Simulation summary

compound; symmetry; case; lab value; theory; volume [Å³ per atom]
NiCuAl4; P3m1, No. 156; -2% (10-10) biaxial strain; -; PET-OMat-S (machine-learned potential); 13.9
V2Ru; P-3m1, No. 164; -; -; SOGGA11; 13.8
Ca3MgZn2N2As2; Pm, No. 6; -; -; HSE06 hybrid DFT; 18.6
InGeP; P3m1, No. 156; +1.5% (0001) biaxial strain; -; PBEsol+D3(BJ); 24.4
ScZrP2; Imma; -; -; r2SCAN meta-GGA; 18.6
ordered Sn0.5Ge0.5; P63mc, No. 186; -; -; GFN1-xTB (tight binding); 28.3
Mn2Mo3Pt2Ni3; P4/mmm, No. 123; -; -; DFT (PBEsol); 13.2
V; Pm-3n, No. 223; -; V (Im-3m): volume = 13.85 Å³/atom (300 K, diffraction); SevenNet-l3i5 (machine-learned potential); 13.5
VCrMoMn; P42/mmc, No. 131; -; -; SevenNet-l3i5 (machine-learned potential); 12.9
kyanite (Al2SiO5); -; -3.6% (100) biaxial strain; unstrained Al2SiO5 (P-1): volume = 9.13 Å³/atom (diffraction); rigid-ion Morse (force field); 8.7
BaCa5O6; C2/m, No. 12; -; -; MACE-MPA-0 (machine-learned potential); 15.4
MgZrTe2; P63/mmc; -; -; r²SCANh; 25.1